Calculated properties

r2SCAN+rVV10 run on Ga2MnWO8 in Cmmm, Hg-for-Ga substitution (HgGa), 1/8 substitution finished: maximum spin magnetic moment on a single atom = 2.578 Bohr magnetons
DFT (LDA) run on TbAgTe2 in P-42_1m (remark: not the ground state) finished: maximum spin magnetic moment on a single atom = 6.085 Bohr magnetons
hybrid DFT (HSE06) run on UO2 in Fm-3m finished: maximum spin magnetic moment on a single atom = 1.698 Bohr magnetons [experiment: ordered moment 1.74 μB (fluorite, for U, 5 K)]
hybrid DFT (HSE06) run on rhombohedral perovskite LaAlO3, Ta-for-Al substitution (TaAl), 1/8 substitution (remark: doubtful: differences from other cells or methods may come from unequal k-meshes, smearings or other settings) finished: maximum spin magnetic moment on a single atom = 1.163 Bohr magnetons
AM05 run on SrCrMn2F8 in Cmmm (remark: not the ground state) finished: maximum spin magnetic moment on a single atom = 4.631 Bohr magnetons
DFT-PBEsol run on CsScMnBr6 (11-20) in P312, 3.4 Å thick layer finished: maximum spin magnetic moment on a single atom = 4.253 Bohr magnetons
HSE06+D3 run on Mg2VI6 in P-31m, 2D form, number of layers: 2 finished: maximum spin magnetic moment on a single atom = 2.673 Bohr magnetons
DFT (r2SCAN) run on BaMnCO3F2 in P6_3/m finished: maximum spin magnetic moment on a single atom = 4.310 Bohr magnetons
r2SCAN+rVV10 run on Li2OsCl6 in R-3, Ni-for-Li substitution (NiLi), 1/8 substitution (remark: doubtful) finished: maximum spin magnetic moment on a single atom = 1.584 Bohr magnetons
PBE0 run on BeV2O6 in C2, neutral O vacancy (site 1 of 3), 36-atom cell (remark: doubtful: differences from other cells or methods may come from unequal k-meshes, smearings or other settings) finished: maximum spin magnetic moment on a single atom = 0.774 Bohr magnetons
hybrid DFT (HSE06) run on CoO in P63mc (remark: not the ground state) finished: maximum spin magnetic moment on a single atom = 2.487 Bohr magnetons [experiment: CoO (NaCl type, Fm-3m): ordered moment 3.8 μB (for Co, extrapolated to 0 K)]
SCAN+rVV10 run on Tl2VCl5F in I4mm finished: maximum spin magnetic moment on a single atom = 0.999 Bohr magnetons
DFT (r2SCAN) run on HfCo6Zn5, film with its surfaces parallel to the (010) planes, approximately 12 Å thick, {110} in cubic notation, with lithium replacing the outermost zinc (remark: doubtful) finished: maximum spin magnetic moment on a single atom = 1.573 Bohr magnetons
DFT (LDA) run on Li4NbFe3O12 in P2 (remark: not the ground state) finished: maximum spin magnetic moment on a single atom = 2.128 Bohr magnetons
r2SCAN+rVV10 run on CsMnVCl6 in P312 finished: maximum spin magnetic moment on a single atom = 4.523 Bohr magnetons
DFT (r2SCAN) run on NdH2O2Cl in P2_1/m finished: maximum spin magnetic moment on a single atom = 2.672 Bohr magnetons
DFT-PBEsol run on BaAgCrTe3 (001) in P2_1/m, 9.5 Å thick layer finished: maximum spin magnetic moment on a single atom = 3.239 Bohr magnetons
r2SCAN+D3(BJ) run on PbMn2Br6 in C2/m, sheet, 2 layers finished: maximum spin magnetic moment on a single atom = 4.617 Bohr magnetons
hybrid DFT (HSE06) run on SrAl4O7 in C2/c, Hf-for-Sr substitution (HfSr), 1/4 substitution (remark: doubtful: differences from other cells or methods may come from unequal k-meshes, smearings or other settings) finished: maximum spin magnetic moment on a single atom = 0.406 Bohr magnetons
MS-B86bl run on BaRuSbO6 in P312 finished: maximum spin magnetic moment on a single atom = 1.986 Bohr magnetons
HSEsol run on VSn3S3Se5 in Pm, 2D form, 1L nanosheet finished: maximum spin magnetic moment on a single atom = 1.185 Bohr magnetons
DFT (r2SCAN) run on NbCoAl in I4mm, Mn-for-Nb substitution (MnNb), 1/9 substitution (remark: doubtful) finished: maximum spin magnetic moment on a single atom = 3.693 Bohr magnetons
r2SCAN+D3(BJ)-ATM run on VOF (001) in P4_12_12, 9.1 Å thick layer finished: maximum spin magnetic moment on a single atom = 1.746 Bohr magnetons
hybrid DFT (HSE06) run on Mn3Co7 (101) in P4/mmm, 9.6 Å thick layer (remark: not the ground state) finished: maximum spin magnetic moment on a single atom = 4.078 Bohr magnetons
optPBE-vdW run on GdSI, Bi-for-S substitution (BiS) in a sheet, 1/12 substitution finished: maximum spin magnetic moment on a single atom = 6.768 Bohr magnetons
TASK run on KGdS2 in R-3m finished: maximum spin magnetic moment on a single atom = 6.764 Bohr magnetons
DFT (LDA) run on hexagonal-diamond Ge in P6_3/mmc, substitutional Ni atom (NiGe), 1/48 substitution finished: maximum spin magnetic moment on a single atom = 0.012 Bohr magnetons
DFT (r2SCAN) run on Ag3MnP2O8 in P-1 finished: maximum spin magnetic moment on a single atom = 3.464 Bohr magnetons
MS-B86bl run on Mn2NiO8 in P-3, sheet, 3 layers finished: maximum spin magnetic moment on a single atom = 1.417 Bohr magnetons
r2SCAN+rVV10 run on RbBC4N4 in I4_1/a, Ge-for-B substitution (GeB), 1/4 substitution (remark: doubtful: the cell's symmetry or starting geometry may have kept it from a lower structure) finished: maximum spin magnetic moment on a single atom = 0.073 Bohr magnetons
HISS run on Eu2O2S (11-20) in P-3m1, 7.7 Å thick layer (remark: doubtful: differences from other cells or methods may come from unequal k-meshes, smearings or other settings) finished: maximum spin magnetic moment on a single atom = 5.933 Bohr magnetons
DFT (r2SCAN) run on Co2Mn3O8 in C2/m finished: maximum spin magnetic moment on a single atom = 2.637 Bohr magnetons